First-principles data

Calculations on KBeSb (space group P63/mmc) with GGA-PBEsol yield a formation energy from the elements of -0.22 eV/atom.

With PET-OMAD-S (machine-learned potential), we obtain for Be5Zn (space group P6/mmm) (remark: without LO-TO splitting) a maximum zone-center phonon frequency (no LO-TO splitting) of 847 1/cm.

Calculations on GeSiP2 (space group P3m1) with rVV10 yield a lattice constant a of 3.623 Å, a c of 8.340 Å, a crystallographic density D_x of 2.849 g cm⁻³ and an average nearest-neighbor distance of 2.323 Å.

With PET-OMAD-S (machine-learned potential), we obtain for PtGe2 (space group Pnnm) (remark: without LO-TO splitting) a maximum zone-center phonon frequency (no LO-TO splitting) of 234 1/cm.

With GGA-PBE, we obtain for Ta2O5 (space group Cmmm) (-2.4% uniaxial deformation along [001]) a calculated direct band gap of 2.832 eV. In experiments on unstrained Ta2O5 (Amm2), the band gap is 4.0 eV (powder, diffuse reflectance).

With GW (G0W0@PBEsol), we obtain for Ga2PBr (space group R3m) a calculated direct band gap of 1.901 eV.

Calculations on SnSiO4 (space group F-43m) with GGA-PBE yield a G_H of 22.55 GPa, a modulus of elasticity (Hill average) of 62.73 GPa, a C11 of 110.6 GPa, a C12 of 88.58 GPa and a C44 of 36.30 GPa.

Calculations on CdSnSSe (space group P4/mmm) with GGA-PBE yield a formation energy from the elements of -0.44 eV/atom.

Calculations on GeSi2N4 (space group Imma) (+1.6% biaxial strain in the (001) plane) with GGA-PBEsol yield a lattice constant a of 5.673 Å, a lattice parameter b of 5.694 Å, a c of 7.822 Å, a crystallographic density D_x of 4.858 g cm⁻³, an average nearest-neighbor distance of 1.835 Å and a shortest center-to-vertex distance in the Ge coordination polyhedron of 1.965 Å.

Calculations on PbSiSb2 (space group P3m1) with GGA-PBEsol yield a volume of 31.8 Å3/atom.

With PET-OMAD-S (machine-learned potential), we obtain for Cd3ZnSSe3 (space group Cm) ((001) biaxial strain, ε = +2%) a volume of 26.2 Å3/atom.

Calculations on NaScZn4N4 (space group P2/m) with PET-OMat-S (machine-learned potential) yield a formation energy from the elements of -0.33 eV/atom.